Computed values

compound & space group & system & observed & method & remark & highest Γ-point phonon frequency [cm⁻¹] \\
\hline
WMoSe4 & P-6m2 & +1% biaxial strain in the (0001) plane & - & rev-vdW-DF2 & without LO-TO splitting & 340 \\
Cu-Mg compound CuMg & Pm3̄m, cubic & - & - & DFT (r2SCAN) & without LO-TO splitting & 245 \\
VNiSi & F-43m & on the lattice of TaNiSi & - & DFT (PBEsol) & without LO-TO splitting & 277 \\
CsCl-type caesium bromide & - & - & highest zone-centre phonon 76.39 cm⁻¹ (measured phonon dispersion) & DFT (PBE) & without LO-TO splitting & 55 \\
wurtzite ZnO & P63mc & - & highest zone-centre phonon 551.7 cm⁻¹ (single crystal, 10 K, inelastic neutron scattering) & DFT (PBEsol) & without LO-TO splitting & 532 \\
stannite copper cadmium tin selenide & - & -1.6% (001) biaxial strain & - & DFT (r2SCAN) & without LO-TO splitting & 232 \\
hcp Ru & P63/mmc & +1.5% biaxial strain in the (0001) plane & - & GFN1-xTB (tight binding) & without LO-TO splitting & 199 \\
Y-Hf-Zr compound YHf₂Zr & Pmm2, orthorhombic & +1.2% [001] uniaxial strain & - & DFT (PBEsol) & without LO-TO splitting & 172 \\
mercury(II) telluride (HgTe) & F4̄3m, cubic & using the CdTe cell parameters & HgTe (zinc blende, F-43m): highest zone-centre phonon 116 cm⁻¹ (film, 1.5 K, resonant Raman scattering) & CHGNet 0.3.0 (machine-learned potential) & without LO-TO splitting & 66 \\
Li3Mn3SbO8 & C2/m & - & - & MACE-MPA-0 (machine-learned potential) & without LO-TO splitting & 607 \\
AsSbSTe₂ & - & isolated sheet & - & SevenNet-l3i5+D3(BJ) (machine-learned potential) & without LO-TO splitting & 271 \\
WMoS₂Se₂ & P6̄m2, hexagonal & +1.2% (0001) biaxial strain & - & MACE-MPA-0+D3(BJ) (machine-learned potential) & without LO-TO splitting & 454 \\
barium dihydride (BaH₂) & Pnma, orthorhombic & - & - & DFT (PBEsol) & without LO-TO splitting & 968 \\
CuRhP (copper rhodium phosphide) & P6̄2m, hexagonal & - & - & SevenNet-l3i5 (machine-learned potential) & without LO-TO splitting & 362 \\
zinc germanium dinitride (ZnGeN₂) & P6̄m2, hexagonal & - & ZnGeN2 (Pna21): highest zone-centre phonon 785.9 cm⁻¹ (single crystal, polarized micro-Raman) & PET-OMAD-S (machine-learned potential) & without LO-TO splitting & 520 \\
MgSn3O4 & P4mm & - & - & PBE+D3(BJ) & without LO-TO splitting & 628 \\